First-principles data

With r²SCAN, we obtain for Tb3Se4 in I-43d an ε1 at 633 nm of 5.3 and an ε2 at 633 nm of 3.6.
Calculations on Ti9Zn2Al in P4/mmm with r²SCAN yield a R at λ = 450 nm of 51 %, a R at λ = 550 nm of 53 %, a R at λ = 633 nm of 58 % and a R at λ = 650 nm of 58 %.
Calculations on Co2FeGa in Fm-3m with r²SCAN with spin–orbit coupling yield a spin magnetisation of 1.31 T. Measurements on it find a net moment of 1.26 μB/atom.
Calculations on rhombohedral MgAg3Na3Br8 in R-3m with r²SCAN+rVV10 yield an E above hull of 20 meV per atom, a cohesive energy of 2.99 eV atom⁻¹ and a crystal density of 4.53 g/cm^3.
Calculations on monoclinic OsPS in P2_1/c with r²SCAN yield a stiffness coefficient c44 of 126 GPa, a stiffness coefficient c55 of 120 GPa, a stiffness coefficient c66 of 143 GPa, a stiffness coefficient c15 of 27.9 GPa, a stiffness coefficient c25 of -14.3 GPa and a stiffness coefficient c35 of -24.5 GPa.
Calculations on tetragonal Ga3ZnY4 in P4/mmm with r²SCAN yield a gallium 4p occupation number per atom of 2.3 and an EF-referenced center of mass of the occupied Ga 4p partial DOS of -2.00 eV.
With r²SCAN, we obtain for tetragonal Zn5Pd2Rh in I4/mmm an interband contribution to ε2 at 3 eV of 9.4 and an interband contribution to ε2 at 5 eV of 7.3.
With r²SCAN, we obtain for tetragonal Pt14NiNb in P4/mmm a formation energy of -0.2 eV atom⁻¹.